DFT results

Task: estimate the r2SCAN meta-GGA result for trigonal Sr3GdSn12O15N in P3 (remark: the magnetic order is undecided).
Answer: magnetic moment 0.22 μB per atom

Q: What does r2SCAN+U give for orthorhombic Ca8Cr7VO32 in I222?
A: The K0 is 80 GPa.

Task: estimate the r2SCAN meta-GGA result for monoclinic Cu2SiSe3 in Cc.
Answer: calculated band-gap energy 0.40 eV

Task: estimate the r2SCAN meta-GGA result for an orthorhombic TbNi2P(101) slab in Pnma (spin-restricted).
Answer: E_surf 1.37 J m⁻²

Task: estimate the r2SCAN meta-GGA result for a tetragonal La2O2Te(103) slab in I4/mmm (remark: about 1.9 eV more on a face of like energy).
Answer: ionisation energy I at the semilocal level 4.20 eV and electron affinity χ from a semilocal functional 1.74 eV

Task: estimate the r2SCAN+rVV10 result for orthorhombic SnTe in Pnma.
Answer: K0 25 GPa
Experimentally, SnTe (Fm-3m) has a bulk modulus of 37.8 GPa (isotropic average of measured elastic constants).

Task: estimate the r2SCAN meta-GGA result for orthorhombic Ag2Nb3S6 in Cmc2_1.
Answer: magnetic moment 0.00 μB per atom

Q: What does a learned potential (on structures that it relaxed and DFT didn't) give for orthorhombic CdTiO3 in Pnma (ion: O, by: vacancy, directions: 1) (remark: here with no correction for the supercell's size)?
A: The diffusion barrier of oxygen vacancies along the easiest route, computed with a machine-learning force field (MLFF) is 0.50 eV.

Q: What does r2SCAN+rVV10 give for trigonal Na2(BH4)Cl in P-3m1?
A: The crystal density is 1.67 g/cm³, the energy relative to competing phases is 29 meV atom⁻¹ and the cohesive energy per atom is 3.20 eV per atom.

Task: estimate the r2SCAN+rVV10 result for AuGaTe2 in P-4m2.
Answer: modulus of rigidity 17 GPa and modulus of elasticity in tension 46 GPa

Q: What does HSE06 with spin-orbit coupling give for monoclinic LiNb5O8 in P2_1/c?
A: The calculated band-gap energy is 0.23 eV.

Task: estimate the an optimally tuned hybrid (PBE-based) result for triclinic Mg8Be8Sn16BiP31 in P1.
Answer: optimally tuned αSR 23.4 % and position variance ⟨r²⟩ − ⟨r⟩² of the tuning Wannier function 3.02 Å²

Q: What does r2SCAN meta-GGA give for a tetragonal Ta5Sb4(110) slab in I4/m?
A: The adsorption energy of intact H2 (r²SCAN) is -0.42 eV.

Task: estimate the HSE06 hybrid DFT result for Cs2In2SiSe6 in I4/mcm.
Answer: volume 36.4 Å³/atom

Task: estimate the r2SCAN meta-GGA result for a Hg2Sb2O7 pyrochlore(211) slab.
Answer: ionization potential (IP) 6.82 eV

Task: estimate the G₀W₀@r2SCAN (with r2SCAN's spin-orbit coupling added) result for tetragonal Sr3Al2O6 in I4/mmm.
Answer: calculated G₀W₀+SOC gap difference Eg(direct) − Eg(fundamental) 0.20 eV

Task: estimate the r2SCAN meta-GGA result for orthorhombic KZnSiO2(BO3) in P2_12_12_1.
Answer: crystal density 2.85 g/cm³, energy relative to competing phases 62 meV atom⁻¹ and cohesive energy per atom 5.48 eV per atom

Q: What does r2SCAN meta-GGA give for monoclinic EuBO3 in P2_1/c?
A: The largest local moment is 5.98 Bohr magnetons, the saturation magnetization is 1.16 T and the E(lowest non-FM order) − E(FM) is 1 meV per magnetic atom.

Q: What does r2SCAN meta-GGA give for La6Zr21C26 in Fm-3m?
A: The crystal density is 6.64 g/cm³, the energy relative to competing phases is 194 meV atom⁻¹, the cohesive energy per atom is 7.09 eV per atom and the DOS(EF) is 0.23 per eV per atom.

Q: What does r2SCAN meta-GGA give for rhombohedral Zr2Au2N in R-3m?
A: The volume is 17.1 Å³/atom.

Q: What does r2SCAN+rVV10 give for orthorhombic NbVO2F6 in Amm2?
A: The magnetic moment is 0.00 μB per atom.

Task: estimate the the study of adsorption in HSE06+D4 (starting from r2SCAN+rVV10's structures) result for the (100) surface of PdAlGeIrTe2 in P21/c (slab: large).
Answer: adsorption energy E_ads of CO calculated using HSE06 with the D4 dispersion correction -0.73 eV

Q: What does r2SCAN meta-GGA give for tetragonal Y3S4 in I4/mmm?
A: The crystal density is 3.95 g/cm³, the energy relative to competing phases is 37 meV atom⁻¹, the cohesive energy per atom is 5.80 eV per atom and the DOS(EF) is 0.23 per eV per atom.

Task: estimate the r2SCAN meta-GGA result for hexagonal LiAl3 in P6_3/mmc.
Answer: modulus of rigidity 38 GPa and modulus of elasticity in tension 96 GPa